First-principles data

LiInO₂ (space group #194) by CAM-B3LYP -> computed Eg 6.35 eV; vs measured: LiInO2 (I41/amd): optical gap = 4.0 eV (from a Tauc plot, at an unstated temperature, by diffuse reflectance, on a powder)
Ag₂N₂C₂SO (space group #6) by SevenNet-l3i5+D3(BJ) (machine-learned potential) -> Voigt–Reuss–Hill shear modulus 5.93 GPa, Young's modulus E in the Hill approximation 15.83 GPa, isotropic Poisson ratio (VRH) 0.334, longitudinal sound speed in the polycrystalline material 2.479 km s⁻¹, transverse acoustic velocity vT in polycrystalline form 1.237 km s⁻¹, ΘD (elastic) 161.0 K
Zn₁₂TaHfY₂ (space group #187) by OFR2 (remark: doubtful: it includes the strain energy of another functional's geometry) -> ΔEf -0.19 eV atom⁻¹
L10 FeNi, applied [001]–[100] shear of +2.25% by LDA -> DOS near EF (about ±0.2 eV) 0.695 states/eV per atom, mean Fermi speed 4.200 10⁵ m/s, spin polarization near EF -11.92 %, largest local spin magnetic moment μ_spin 2.419 μ_B, strain energy 2.586 meV per atom, τ 3.573 GPa; vs measured: unstrained Fe0.5Ni0.5 (alloy, Fm-3m): ordered moment = 2.54 μB (single crystal, for Fe, 300 K, disordered, neutron scattering)
Ga₃B₃N₄As₂ (space group #38) by optB88-vdW -> DOS near EF (about ±0.4 eV) 0.155 states/eV per atom
triclinic niobium trisulfide, applied [100]–[010] shear of +4.5% by HSE06+D3 -> nearest-neighbor distance averaged over all atoms 2.230 angstrom, minimum first-shell distance around Nb 2.432 angstrom, longest Nb–neighbour distance in the first coordination sphere 2.657 angstrom
CuPdTi₂Hf₂ (space group #65), -2.4% (001) biaxial strain by r²SCAN -> volume per atom 17.0 Å³/atom
SnCdAg₂STe₃ (space group #9) by PET-OMat-S (machine-learned potential) -> transverse acoustic velocity vT in polycrystalline form 1.512 km s⁻¹, ΘD (elastic) 159.1 K
TiTe3 (space group P4/mmm), +2% biaxial strain in the (110) plane by PBEsol -> total magnetic moment per atom 0.47 Bohr magnetons per atom
Al₅AgNi₄ (space group #123) by PET-OMat-S (machine-learned potential) -> volume per atom 12.9 Å³/atom
SnHf₃C₄ (space group #6) by TM (remark: doubtful: it includes the strain energy of another functional's geometry) -> ΔEf 0.14 eV atom⁻¹
InIr₄Ca₂Ge₃ (space group #115), -1.2% uniaxial deformation along [001] by OFR2 -> DOS near EF (about ±0.2 eV) 0.431 states/eV per atom
Ru₃Al₂NiPt₄ (space group #38) by MACE-MPA-0 (machine-learned potential) -> bulk modulus B 230 GPa
GeSi2C2Sn (space group I-4m2) by r²SCAN (remark: doubtful: it includes the strain energy of another functional's geometry) -> ΔEf 0.42 eV atom⁻¹
C₆H₄N₂Se (space group #14), external pressure of 6 GPa by DD-RSH-CAM -> computed minimum vertical band gap 4.809 eV
CuPdZr₂ (space group #123) by PBEsol -> ΘD (elastic) 234.8 K